DFT results

In7Te10 [#155], under 3 GPa by r²SCAN → cell volume per atom 33.6 Å³/atom [observed: In7Te10 (R32) at ambient pressure: volume 35.52 Å³/atom (diffraction)]
RuGe2 [#123] by r²SCAN → cell volume per atom 16.1 Å³/atom
CuSnO2 [#12] by MACE-MPA-0+D3(BJ) (machine-learned potential) → cell volume per atom 17.5 Å³/atom
C14 TiCr2 [P63/mmc], -3% biaxial strain in the (0001) plane by GGA-PBEsol → cell volume per atom 12.6 Å³/atom [observed: unstrained TiCr2 (P63/mmc): volume 14.05 Å³/atom (diffraction)]
stannite Cu2ZnGeTe4, +0.5% equibiaxial strain in (110) by vdW-DF-cx → cell volume per atom 27.5 Å³/atom
Hg2Zn5Te7 [#119] by vdW-DF-cx → cell volume per atom 30.9 Å³/atom
PuNTe [#129] by rVV10 → cell volume per atom 20.5 Å³/atom
WC-type molybdenum monophosphide, -1% equibiaxial strain in (11-20) by r²SCAN → cell volume per atom 14.2 Å³/atom [observed: unstrained MoP (P-6m2): volume 14.35 Å³/atom (diffraction)]
Pb3SnS4 [Cmmm] by GGA-PBEsol → cell volume per atom 25.2 Å³/atom
Al4PAsSb2 [#8], uniaxial [001] strain of -1.5% by GGA-PBEsol → cell volume per atom 25.0 Å³/atom
CaMo2O4 [#141] by SCAN+rVV10 → cell volume per atom 11.9 Å³/atom
AgGaS2 (silver gallium disulfide) [#160] by HSE → cell volume per atom 19.1 Å³/atom [observed: AgGaS2 (I-42d): volume 21.15 Å³/atom (diffraction)]